Simulation summary

DFT-LDA predicts that a slab cut parallel to the (001) plane of NiB (nickel monoboride) (~9 Å thick) has a theoretical bandgap energy of 0.00 eV.

In the lab, bulk LaCuOSe (ZrCuSiAs type, P4/nmm) shows a band gap of 2.8 eV. GGA-PBEsol predicts that the (100) face of LaCuOSe (lanthanum copper oxyselenide) (P4/nmm, no. 129) (thickness t = 6.0 Å) has a theoretical bandgap energy of 1.01 eV.

Measurements on bulk Ge2SSe (alloy, Pnma) find a band gap of 1.28 eV (optical absorption). rVV10 gives a sheet of Ge2SSe (P21/m) (2 layers) a theoretical bandgap energy of 1.22 eV.

In the lab, bulk Sb2Se1.5Te1.5 (alloy) shows an optical gap of 0.09 eV (optical properties). HSE06@PBE gives a free-standing 2D crystal of Sb4 Se3 Te3 (Cm, no. 8) (layer number N = 1) a theoretical bandgap energy of 1.00 eV.